Simulation summary

GFN1-xTB (tight binding) run on rhombohedral ordered Bi₂S₀.₅Se₀.₅Te₂ (space group R3m, #160), +2% [11-20] uniaxial strain, lateral dimensions fixed finished: energy difference ΔE with respect to the unstrained lattice = 1.955 meV atom⁻¹, stress along the uniaxial loading direction (positive for tension) = 1.311 GPa
SevenNet-0 (machine-learned potential) run on monoclinic InB₂NAsP (space group Pm, #6) finished: bulk modulus B0 = 103 GPa
r²SCAN+D3(BJ) run on monoclinic W₂MoS₄Te₂ (space group Cm, #8), uniaxial strain ε = +1% along [010] finished: conduction-band effective mass = 0.68 m_0
DFT-PBEsol run on tetragonal K₂LiAg₃V₂O₈ (space group P-4, #81), ε_biax = +2% in the (001) plane finished: hole effective mass (harmonic mean over directions) = 1.451 m_0, energy difference ΔE with respect to the unstrained lattice = 2.014 meV atom⁻¹, average in-plane stress (σxx + σyy)/2 (tensile > 0) = 1.216 GPa
HSE06+SOC run on tetragonal NdSBr (space group P4/nmm, #129) finished: calculated band gap Eg = 1.53 eV
GFN1-xTB (tight binding) run on h-BN (space group P63/mmc), -4.5% biaxial strain in the (0001) plane finished: volume per atom = 8.5 Å³/atom; vs lab value: unstrained BN (P63/mmc): volume = 9.04 Å³/atom (diffraction)
DFT-HSE06 run on USiS (space group P4/nmm) finished: N(E) within ~0.2 eV of EF = 0.211 states/eV per atom, spin polarisation of the electronic states near the Fermi level = 31.57 %, maximum local spin moment = 1.873 μ_B
OFR2 run on cubic AlYMg₂ (space group Fm-3m, #225) finished: N(E) within ~0.2 eV of EF = 0.408 states/eV per atom, mean magnitude of the group velocity on the Fermi surface = 5.712 10⁵ m/s
DFT-r2SCAN run on TiCr5Ga2 (space group P-4m2) (remark: doubtful) finished: ⟨dNN⟩ = 2.323 Å
vdW-DF3-opt2 run on triclinic C₄H₂₀B₄Cl₂N₂O₆ (space group P-1, #2), pressure: 1 GPa finished: calculated lowest direct band-gap energy E_dir = 3.926 eV
HSE06+D3(BJ) run on triclinic C₁₀H₁₂Sb₂O₄ (space group P-1, #2) finished: calculated band gap Eg = 4.73 eV
DFT-PBEsol run on hexagonal Ni₂Ge (dinickel germanide) (space group P6₃/mmc, #194) finished: formation energy from the elements = -0.34 eV atom⁻¹; vs lab value: Ni2Ge (Pnma): formation enthalpy = -26.3 kcal/mol (298 K)
DFT-HSE06 run on W6Mo3Cr3C7N5 (space group P1), +0.5% biaxial strain in the (001) plane finished: calculated band gap Eg = 0.00 eV
DFT-r2SCAN run on HfTi4W5 (space group P4/mmm) finished: formation energy from the elements = 0.15 eV atom⁻¹
DFT-PBEsol run on orthorhombic Sn₅Pb₃Si₂ (space group Imm2, #44), under biaxial strain of -4.5% in the (010) plane, other dimensions fixed finished: N(E) within ~0.2 eV of EF = 0.152 states/eV per atom, energy difference ΔE with respect to the unstrained lattice = 43.98 meV atom⁻¹, average in-plane stress (σxx + σyy)/2 (tensile > 0) = -5.140 GPa
HSE06+D3 run on orthorhombic SiCl₂F₃I (space group Cmce, #64) (remark: doubtful: it relaxed to a cell whose proportions differ from the given one's by over 8%) finished: calculated lowest direct band-gap energy E_dir = 3.987 eV, hole effective mass (harmonic mean over directions) = 1.544 m_0
DFT-PBEsol run on rhombohedral Fe₃CoS₆ (space group R-3, #148) finished: volume per atom = 13.7 Å³/atom
EAM (force field) run on monoclinic Pt₂CuAl (space group P2/m, #10), uniaxial strain ε = -2% along [001] (remark: doubtful: it relaxed to a cell whose proportions differ from the given one's by over 8%) finished: volume per atom = 14.0 Å³/atom
SOGGA11 run on monoclinic Sr₂GaSiAs (space group P2₁/m, #11) finished: formation energy from the elements = -0.72 eV atom⁻¹
DFT-PBEsol run on monoclinic Ca₅Au₂ (space group C2/c, #15), uniaxial strain ε = -2.4% along [010] finished: volume per atom = 30.4 Å³/atom; vs lab value: unstrained Ca5Au2 (C2/c): volume = 31.50 Å³/atom (diffraction)
DFT-PBEsol run on tetragonal ordered Hf₀.₅Zr₀.₅O₂ (space group P-4m2, #115), under biaxial strain of +2.4% in the (001) plane, other dimensions fixed finished: minimum optical phonon frequency ω_min at the Γ point (imaginary modes negative) = -46.64 cm-1, ⟨ε∞⟩ = 5.382, n_avg (long-wavelength limit, mean over directions) = 2.320, linear birefringence (e-ray index minus o-ray index) = -0.174
DFT-PBEsol run on cubic IrSn₂ (space group Fm-3m, #225), ε_biax = -0.75% in the (110) plane finished: N(E) within ~0.2 eV of EF = 0.425 states/eV per atom, mean magnitude of the group velocity on the Fermi surface = 7.629 10⁵ m/s, energy difference ΔE with respect to the unstrained lattice = 1.089 meV atom⁻¹, average in-plane stress (σxx + σyy)/2 (tensile > 0) = -1.136 GPa
PBE0 run on monoclinic Pb₇S₅Se₂ (space group C2/m, #12) finished: calculated band gap Eg = 1.40 eV
DFT-r2SCAN run on r-TiAl₂, ε_biax = -1.6% in the (100) plane finished: N(E) within ~0.4 eV of EF = 0.406 states/eV per atom, energy difference ΔE with respect to the unstrained lattice = 6.619 meV atom⁻¹, average in-plane stress (σxx + σyy)/2 (tensile > 0) = -4.140 GPa